Calculated properties

Task: estimate the r²SCAN+D3(BJ) result for GeSSe (Cmmm).
Answer: lattice parameter a 8.309 Å, lattice parameter b 10.35 Å, unit-cell parameter c 3.616 Å, theoretical density 3.925 g/cm³, average nearest-neighbor distance ⟨d_NN⟩ 2.275 Å and mean separation ⟨d⟩ between germanium and its 4 closest neighbors 2.298 Å
Measurements on GeSSe (β) find a density of 3.6 g/cm³ (after shock compression).

Q: What does rMS-RPBEl give for ZrTa2CN2 (I4mm) (remark: doubtful: it includes the strain energy of another functional's geometry)?
A: The formation enthalpy is -0.96 eV per atom.

Q: What does r²SCAN+rVV10 give for Sc2MnAgC (P4/mmm) (+1.5% uniaxial strain along [001])?
A: The DOS within ~0.4 eV of E_F is 0.481 states/eV per atom and the largest single-site spin moment (m_max) is 3.170 μB.

Task: estimate the HSE result for CuAl (P2/m).
Answer: average volume per atom 13.6 Å3/atom
In experiments on CuAl (C2/m), the volume is 14.03 Å³/atom (diffraction).